When PbSnO3 (lead metastannate) (Amm2, orthorhombic) is calculated with CHGNet 0.3.0 (machine-learned potential) (remark: without LO-TO splitting), the top optical phonon is 542 cm⁻¹.
When elpasolite cesium sodium yttrium chloride is calculated with r2SCAN meta-GGA (remark: doubtful), the hole mass (harmonic mean over directions) is 1.819 m_e.
We ran rigid-ion Morse (force field) on α-lithium aluminate (remark: without LO-TO splitting) and found that its top optical phonon is 849 cm⁻¹.
When Hf2Ru2VN5 (I4/mmm, tetragonal) is calculated with DFT-LDA (remark: doubtful: the cells may be in different spin or electronic states, so their differences needn't come from the stated change), the density of states within about 0.2 eV of the Fermi level is 0.634 states/eV per atom.
When NiNbMo2 (Fm-3m) (on the lattice of TiNbMo2) is calculated with GGA-PBEsol (remark: doubtful), the mean Fermi velocity is 1.999 10⁵ m/s.
We ran GGA-PBE on InCrCN (P4/mmm, tetragonal) (on the lattice of InTiCN) and found that its density of states within about 0.2 eV of the Fermi level is 0.490 states/eV per atom, its mean Fermi velocity is 3.811 10⁵ m/s, its spin polarisation near the Fermi level is 67.05 % and its largest spin moment on one atom is 2.633 μB.
We ran HSEsol on NaHNb2O6 (R3, rhombohedral) and found that its theoretical smallest direct gap is 4.298 eV.
When Pt2AuAg (P2/m, monoclinic) (-0.75% biaxial strain in the (001) plane) is calculated with GGA-PBEsol, the longest distance from Au to its first shell of neighbours is 2.850 Å and the strain normal to the (001) plane is 0.748 %.
When Ag4Cu3In3 (Amm2, orthorhombic) (at 10 GPa) is calculated with PET-MAD-S 1.6 (machine-learned potential), the volume is 15.7 Å³ per atom.
We ran rev-vdW-DF2 on TiPtS4 (P2/m) (remark: doubtful: it includes the strain energy of another functional's geometry) and found that its energy of formation is -0.98 eV per atom.
We ran vdW-DF-cx on SnSi2O6 (C2, monoclinic) (-1.6% biaxial strain in the (001) plane) and found that its volume is 13.1 Å³ per atom.
We ran r2SCAN meta-GGA on Nb4VSi (P4/mcc) and found that its density of states within about 0.4 eV of the Fermi level is 1.046 states/eV per atom.
When RbCl (rubidium chloride) (Fm-3m, cubic) (on the lattice of KCl) is calculated with GGA-PBEsol, the mean electronic relative permittivity is 2.570, the long-wavelength refractive index (mean over directions) is 1.603 and the birefringence (extraordinary less ordinary index) is 0.000. In experiments on unstrained RbCl (Fm-3m), the electronic permittivity is 2.18 (square of refractive index) and the refractive index is 1.479 (at 2000 nm).
When Ta2TiC3 (C2/m) (-4.5% uniaxial strain along [100]) is calculated with GGA-PBE, the volume is 10.6 Å³ per atom.
We ran PBE0@PBE on BaSnZr2O6 (Pmm2) (-1% biaxial strain in the (001) plane) and found that its theoretical band gap is 4.89 eV.
We ran PET-OMat-S (machine-learned potential) on Co3InO6 (R3, rhombohedral) and found that its lowest optical phonon at the zone centre (negative if imaginary) is 156.5 cm⁻¹.
We ran GGA-PBEsol on breithauptite (nickel antimonide) (P63/mmc, hexagonal) (+2% biaxial strain in the (0001) plane) and found that its volume is 17.2 Å³ per atom. Experimentally, unstrained NiSb (P63/mmc) has a volume of 17.22 Å³/atom (diffraction).
We ran GGA-PBEsol on Eu2CdZn (P4/mmm, tetragonal) (at 1 GPa) and found that its net moment is 3.50 μB per atom.
When B4 magnesium oxide (+1.6% uniaxial strain along [0001]) is calculated with HSE06@PBE, the theoretical band gap is 5.12 eV. Experiment gives unstrained MgO (cubic, Fm-3m) a band gap of 7.5 eV.
We ran GGA-PBEsol on ilmenite-type manganese titanate (-4.5% biaxial strain in the (0001) plane) and found that its strain normal to the (0001) plane is 4.218 %.
We ran PW91 on Nb2O5 (niobium pentoxide) (Cmmm, orthorhombic) (-0.8% uniaxial strain along [100]) (remark: doubtful: it includes the strain energy of another functional's geometry) and found that its energy relative to the unstrained cell is 2.718 meV/atom.
When a sheet of ScAsSe2Te is calculated with GGA-PBEsol, the mean distance to the nearest neighbour is 2.704 Å, the height between the outermost atoms is 6.380 Å, the lattice constant a is 3.877 Å and the mean distance from the As site to its 6 nearest neighbours is 2.791 Å.
When PbGeO4 (Cmmm, orthorhombic) is calculated with GGA-PBE (remark: doubtful: the gap is so narrow that the bands may be crossed or inverted), the theoretical smallest direct gap is 0.367 eV.
We ran PET-OMat-S (machine-learned potential) on Sn5Ge3Si4 (P3m1, trigonal) (-4.5% uniaxial strain along [1-100]) and found that its volume is 26.9 Å³ per atom.